{"compound": "BiSe₂", "space_group": "P1̄", "method": "rVV10", "lattice constant a [Å]": 4.246, "lattice constant b [Å]": 5.906, "lattice constant c [Å]": 7.909, "density [g/cm³]": 6.617, "mean distance to the nearest neighbour [Å]": 2.677}
{"compound": "AgAlSiS₄", "space_group": "I4̄", "system": "-0.5% biaxial strain in the (001) plane", "method": "r2SCAN meta-GGA", "lattice constant a [Å]": 5.703, "lattice constant c [Å]": 9.485, "density [g/cm³]": 3.134, "mean distance to the nearest neighbour [Å]": 2.211, "shortest distance from Si to its first shell of neighbours [Å]": 2.134, "longest distance from Si to its first shell of neighbours [Å]": 2.134}
{"compound": "HfNb₂N", "space_group": "P4/nmm", "method": "r2SCAN meta-GGA", "lattice constant a [Å]": 3.276, "lattice constant c [Å]": 11.24, "density [g/cm³]": 10.41, "mean distance to the nearest neighbour [Å]": 2.329, "shortest distance from N to its first shell of neighbours [Å]": 2.171, "longest distance from N to its first shell of neighbours [Å]": 2.318}
{"compound": "Be₅Pd", "space_group": "F4̄3m", "method": "r2SCAN meta-GGA", "lattice constant a [Å]": 5.975, "density [g/cm³]": 4.716, "mean distance to the nearest neighbour [Å]": 2.232, "expt.": "a = 5.98 Å (C15, ordered); Be5Pd (phase not stated): density 4.67 g/cm³ (X-ray density)"}
{"compound": "2H-MoTe₂", "space_group": "P6₃/mmc", "system": "+2% biaxial strain in the (0001) plane", "method": "r2SCAN+rVV10", "lattice constant a [Å]": 3.617, "lattice constant c [Å]": 14.06, "density [g/cm³]": 7.322, "mean distance to the nearest neighbour [Å]": 2.739, "shortest distance from Mo to its first shell of neighbours [Å]": 2.739, "longest distance from Mo to its first shell of neighbours [Å]": 2.739, "expt.": "unstrained MoTe2 (P63/mmc): density 7.7 g/cm³; unstrained MoTe2 (hexagonal, P63/mmc): a = 3.52, c = 13.97 Å"}
{"compound": "Pb₅SSe₂Te₂", "space_group": "I4mm", "method": "r2SCAN meta-GGA", "lattice constant a [Å]": 4.450, "lattice constant c [Å]": 31.90, "density [g/cm³]": 7.787, "mean distance to the nearest neighbour [Å]": 2.973}
{"compound": "CaCu₂In", "space_group": "Pmma", "method": "r2SCAN meta-GGA", "lattice constant a [Å]": 5.151, "lattice constant b [Å]": 4.101, "lattice constant c [Å]": 7.226, "density [g/cm³]": 6.135, "mean distance to the nearest neighbour [Å]": 2.657, "mean distance from Ca to its 13 nearest neighbours [Å]": 3.197}
{"compound": "VPt", "space_group": "P4/mmm", "system": "-1% uniaxial strain along [001]", "method": "r2SCAN meta-GGA", "lattice constant a [Å]": 2.691, "lattice constant c [Å]": 3.847, "density [g/cm³]": 14.66, "mean distance to the nearest neighbour [Å]": 2.691, "shortest distance from Pt to its first shell of neighbours [Å]": 2.691, "longest distance from Pt to its first shell of neighbours [Å]": 2.706, "expt.": "unstrained VPt (P4/mmm): a = 2.694, c = 3.88 Å (diffraction)"}
{"compound": "SnTe₂", "space_group": "I4/mmm", "method": "rVV10", "lattice constant a [Å]": 4.457, "lattice constant c [Å]": 20.15, "density [g/cm³]": 6.205, "mean distance to the nearest neighbour [Å]": 3.084}
{"compound": "PbSiGe2", "space_group": "C2/m", "system": "+1% uniaxial strain along [010]", "method": "r2SCAN meta-GGA", "lattice constant a [Å]": 13.96, "lattice constant b [Å]": 4.187, "lattice constant c [Å]": 7.278, "density [g/cm³]": 6.027, "mean distance to the nearest neighbour [Å]": 2.487, "shortest distance from Si to its first shell of neighbours [Å]": 2.394}
{"compound": "AuInTe₂", "space_group": "P1", "system": "-1.6% biaxial strain in the (001) plane", "method": "r2SCAN meta-GGA", "lattice constant a [Å]": 4.623, "lattice constant b [Å]": 7.314, "lattice constant c [Å]": 7.678, "density [g/cm³]": 7.364, "mean distance to the nearest neighbour [Å]": 2.683, "shortest distance from In to its first shell of neighbours [Å]": 2.802}
{"compound": "Sn₆Si₃Ge", "space_group": "R3m", "method": "r2SCAN meta-GGA", "lattice constant a [Å]": 4.347, "lattice constant c [Å]": 53.29, "density [g/cm³]": 4.965, "mean distance to the nearest neighbour [Å]": 2.591, "shortest distance from Si to its first shell of neighbours [Å]": 2.406, "longest distance from Si to its first shell of neighbours [Å]": 2.644}
{"compound": "Mg₂HgZn₃S₆", "space_group": "P3m1", "method": "r2SCAN meta-GGA", "lattice constant a [Å]": 3.925, "lattice constant c [Å]": 19.43, "density [g/cm³]": 4.086, "mean distance to the nearest neighbour [Å]": 2.378}
{"compound": "Ni₃S", "space_group": "Cmcm", "system": "+4.5% biaxial strain in the (001) plane", "method": "r2SCAN meta-GGA", "lattice constant a [Å]": 6.966, "lattice constant b [Å]": 5.162, "lattice constant c [Å]": 5.178, "density [g/cm³]": 7.424, "mean distance to the nearest neighbour [Å]": 2.172, "shortest distance from Ni to its first shell of neighbours [Å]": 2.122}
{"compound": "RaMgPH", "space_group": "P3m1", "method": "r2SCAN meta-GGA", "lattice constant a [Å]": 4.467, "lattice constant c [Å]": 5.302, "density [g/cm³]": 5.115, "mean distance to the nearest neighbour [Å]": 2.267, "shortest distance from Mg to its first shell of neighbours [Å]": 1.904, "longest distance from Mg to its first shell of neighbours [Å]": 1.904}
{"compound": "CdPdAu₆", "space_group": "I4/mmm", "method": "r2SCAN meta-GGA", "lattice constant a [Å]": 4.083, "lattice constant c [Å]": 16.68, "density [g/cm³]": 16.72, "mean distance to the nearest neighbour [Å]": 2.888}
{"compound": "Ga₄BNP₄", "space_group": "R3m", "method": "r2SCAN meta-GGA", "lattice constant a [Å]": 3.603, "lattice constant c [Å]": 44.46, "density [g/cm³]": 4.262, "mean distance to the nearest neighbour [Å]": 2.124}
{"compound": "VRu₂Zn", "space_group": "Fm3̄m", "system": "at 10 GPa", "method": "r2SCAN meta-GGA", "lattice constant a [Å]": 5.889, "density [g/cm³]": 10.36, "mean distance to the nearest neighbour [Å]": 2.550}
{"compound": "CsKH₂I₄", "space_group": "I422", "system": "at 0.5 GPa", "method": "HSE06 hybrid DFT", "lattice constant a [Å]": 8.177, "lattice constant c [Å]": 9.196, "density [g/cm³]": 3.681, "mean distance to the nearest neighbour [Å]": 2.383, "shortest distance from H to its first shell of neighbours [Å]": 1.903, "longest distance from H to its first shell of neighbours [Å]": 1.903}
{"compound": "PtSe", "space_group": "R3m", "system": "+2% biaxial strain in the (0001) plane", "method": "r2SCAN meta-GGA", "lattice constant a [Å]": 10.80, "lattice constant c [Å]": 3.500, "density [g/cm³]": 11.60, "mean distance to the nearest neighbour [Å]": 2.521, "shortest distance from Se to its first shell of neighbours [Å]": 2.521, "longest distance from Se to its first shell of neighbours [Å]": 2.659}
{"compound": "ZrSnO4", "space_group": "Cmmm", "system": "at 4 GPa", "method": "HSE06 hybrid DFT", "lattice constant a [Å]": 6.733, "lattice constant b [Å]": 6.800, "lattice constant c [Å]": 3.197, "density [g/cm³]": 6.215, "mean distance to the nearest neighbour [Å]": 2.056, "shortest distance from Zr to its first shell of neighbours [Å]": 2.075}
{"compound": "InNiSn", "space_group": "F-43m", "method": "r2SCAN meta-GGA", "lattice constant a [Å]": 6.168, "density [g/cm³]": 8.272, "mean distance to the nearest neighbour [Å]": 2.671}
{"compound": "Zr₄AgGa", "space_group": "I422", "method": "r2SCAN meta-GGA", "remark": "doubtful: the k-mesh, or the interpolation on it, may be too coarse", "lattice constant a [Å]": 6.889, "lattice constant c [Å]": 5.256, "mean distance from Ag to its 2 nearest neighbours [Å]": 2.628}
{"compound": "SrMg₂SbBi", "space_group": "P3m1", "method": "r2SCAN meta-GGA", "lattice constant a [Å]": 4.766, "lattice constant c [Å]": 7.930, "density [g/cm³]": 4.971, "mean distance to the nearest neighbour [Å]": 3.003}